At the PET-OMat-S (machine-learned potential) level, a tin-for-aluminum substitution (Sn_Al) (site 1 of 4) in ordered AlP0.25As0.75 (space group R3m) (biaxial ε_∥ = +3% in (0001) ({111} in cubic indices), 1/16 substitution) shows a substitution energy of 1.22 eV.

At the DFT-PBE level, the (10-10) surface of CsTlI2 (space group P-3m1) (9.0 Å film) shows an ionization energy of 5.53 eV.

According to PBE+D3(BJ), a neutral Ga vacancy (site 2 of 8) in Ga8Te3Se3S2 (space group P3m1) (48-atom cell, from the pure elements) has a defect formation energy of 1.60 eV.

At the DFT (LDA) level, the (001) face-centered cubic Tc surface (film thickness 7.7 Å) (remark: doubtful: it includes the strain energy of another functional's geometry) shows a surface energy of 3.53 J/m2.

According to HSE06@PBE, a freestanding sheet of In4Ga2TeSe5 (space group Cm) (layer number N = 1) has an ionization energy of 5.93 eV.

According to DFT-r2SCAN, CeRhAs (cerium rhodium arsenide) (space group Pnma) has a lattice constant a of 7.637 Å, a lattice constant b of 4.421 Å and a lattice constant c of 7.157 Å. Measurements on it find a = 7.535, b = 4.308, c = 7.365 Å (on the paper's own axes).

According to DFT-r2SCAN, neutral antisite hafnium on the titanium sublattice (Hf_Ti) (site 2 of 2) in HfTi2TaSi8 (hafnium titanium tantalum silicide) (space group Pm) (simulation box of 24 atoms) has a mean outward shift of the defect site's first shell of neighbours of 0.042 Å and a largest shift of a host atom of 0.059 Å.

At the DFT-r2SCAN level, a neutral tantalum monovacancy (V_Ta) (site 1 of 3) in ZrTa5C6 (zirconium tantalum carbide) (space group P-3m1) (simulation box of 48 atoms) shows a density of states within about 0.4 eV of the Fermi level of 0.248 states/eV per atom.

According to DFT-PBEsol, a silicon-for-aluminum substitution (Si_Al) in Ru-Cu-Al compound RuCuAl4 (space group I422) (1/16 substitution) has a density of states within about 0.4 eV of the Fermi level of 0.474 states/eV per atom.

At the optB86b-vdW level, a freestanding sheet of ZrSnS2Se2 (space group P2/m) (2-layer stack) shows a work function of 6.26 eV.

At the DFT-HSE06 level, ordered AlTe0.5Se0.5 (space group R3m) shows a calculated band gap of 1.52 eV.

According to DFT-PBEsol, the (010) surface of GeSi2N4 (space group P21/m) (6.0 Å film) has a surface energy of 2.52 J/m2.